Within DFT-PBEsol, beta-chromium orthophosphate (alternating spin-up and spin-down (001) planes) is found to have a largest atomic spin magnetic moment of 2.746 μB and an energy relative to the FM-initialized state of -29.17 meV per Cr atom. Measurements on CrPO4 (Cmcm) find an ordered moment of 2.55 μB (for Cr, give or take 0.1, at 5 K, by neutron diffraction, on a powder).
Within DFT-PBEsol, Ba3Fe3Si2TaO14 (P321) (spins up-up-down) is found to have a largest atomic spin magnetic moment of 3.874 μB and an energy difference E − E(ferromagnetic start) of -56.66 meV per Fe atom.
alpha-O (C2/m) was studied in r²SCAN0, where its largest atomic spin magnetic moment equals 0.851 μB.
NiRhF6 (P-3) was studied in OFR2, where its largest atomic spin magnetic moment equals 1.592 μB.
Within DFT-HSE06, V2Bi5O12 (C2/m) (spins ferromagnetic) is found to have a largest atomic spin magnetic moment of 0.567 μB.
Within DFT-HSE06, Ba3CoV2O9 (P-3m1) (with the lattice vectors of Ba3CoNb2O9) is found to have a largest atomic spin magnetic moment of 2.742 μB.
perovskite thallium manganese trifluoride was studied in DFT (LDA) (remark: doubtful: the result may have an error that comes from the set-up or the analysis), where its largest atomic spin magnetic moment equals 4.088 μB. Measurements on TlMnF3 (Pm-3m) find an ordered moment of 4.9 μB (for Mn, neutron powder diffraction).
Within HSEsol, Ag2CoSnS4 (I-4) (+1% biaxial strain parallel to (001), zero out-of-plane strain) is found to have a largest atomic spin magnetic moment of 2.523 μB.
SrMnSn (P4/nmm) (at p = 1.5 GPa) was studied in DFT-PBEsol, where its largest atomic spin magnetic moment equals 3.567 μB.
CaV3O8 (P21/m) was studied in HLE16, where its largest atomic spin magnetic moment equals 1.313 μB.
Within DFT-HSE06, Sc6IrCo5 (Cmmm) (+4.5% [001] uniaxial strain) (remark: doubtful) is found to have a largest atomic spin magnetic moment of 1.398 μB.
Within LAK, iron tribromide (R-3) (at p = 1 GPa) is found to have a largest atomic spin magnetic moment of 3.930 μB. When FeBr3 (R-3) at ambient pressure is measured, the ordered moment is 4.9 μB (single crystal, for Fe, 4.8 K, single-crystal neutron diffraction).
CaCoF5 (C2/m) (biaxially strained by -2% in the (001) plane) was studied in DFT-r2SCAN, where its largest atomic spin magnetic moment equals 3.215 μB, its elastic strain energy equals 10.15 meV atom⁻¹ and its mean biaxial stress (tension positive) equals -5.163 GPa.
LiLu2OsO6 (P21/c) (with the lattice vectors of LiLa2OsO6) was studied in DFT-PBEsol, where its largest atomic spin magnetic moment equals 2.026 μB.
Within rev-vdW-DF2, UNI (P4/nmm) is found to have a largest atomic spin magnetic moment of 1.938 μB.
Within TM, V2AgO6 (P-1) is found to have a largest atomic spin magnetic moment of 0.448 μB.
Eu2O2Se (P-3m1) was studied in DFT-HSE06, where its largest atomic spin magnetic moment equals 5.913 μB.
Within DFT (LDA), OsHBr2Cl4 (C2/m) (-2% biaxial strain in the (100) plane) is found to have a largest atomic spin magnetic moment of 1.617 μB.
Within DFT-PBEsol, Ca3CoO (Pm-3m) (120° spin spiral) is found to have a largest atomic spin magnetic moment of 1.270 μB, a total energy relative to the calculation initialised with parallel magnetic moments of 41.94 meV per Co atom and an electronic density of states near the Fermi level (within about 0.4 eV) of 1.111 states/eV per atom.
InRuO3 (Pnma) was studied in DFT-HSE06, where its largest atomic spin magnetic moment equals 0.843 μB.
Tl2MnSnTe4 (I-42m) was studied in DFT-PBEsol, where its largest atomic spin magnetic moment equals 4.086 μB.
ordered Sr0.5Ca0.5Ni2F6 (C2/m) was studied in DFT-PBEsol, where its largest atomic spin magnetic moment equals 1.693 μB.
Within PBEsol+U, TbOF (Cmme) (with the lattice vectors of ErOF) is found to have a largest atomic spin magnetic moment of 5.877 μB.
CdCoF5 (Immm) (+3.6% shear, axes [010] and [001]) was studied in v2-sregTM, where its largest atomic spin magnetic moment equals 3.214 μB.
Within r²SCAN+rVV10, W2MoVTe8 (P3m1) (biaxially strained by +0.75% in the (0001) plane) is found to have a largest atomic spin magnetic moment of 1.235 μB, an elastic strain energy of 1.299 meV atom⁻¹ and a mean biaxial stress (tension positive) of 1.073 GPa.
Ni4Mo3WO16 (C2) was studied in vdW-DF-cx, where its largest atomic spin magnetic moment equals 1.494 μB.
An atomically thin sheet of CrSbS4 was studied in DFT-HSE06 (remark: not the ground state), where its largest atomic spin magnetic moment equals 3.016 μB.
CrAuSe4 (P2/m) (spin-parallel state) was studied in DFT-HSE06, where its largest atomic spin magnetic moment equals 3.079 μB.
Pr2Hf2O5S2 (I4/mmm) (with the lattice vectors of Pr2Ti2O5S2) was studied in DFT-r2SCAN, where its largest atomic spin magnetic moment equals 1.839 μB.
MnPdSeS3 (Cm) was studied in M06-SX, where its largest atomic spin magnetic moment equals 3.741 μB.
W3VSe8 (P-6m2) (-0.8% biaxial strain in the (10-10) plane) was studied in r²SCAN+D3(BJ), where its largest atomic spin magnetic moment equals 1.063 μB.
C6H14Cl4CoAs2 (P21/c) was studied in B1WC, where its largest atomic spin magnetic moment equals 2.558 μB.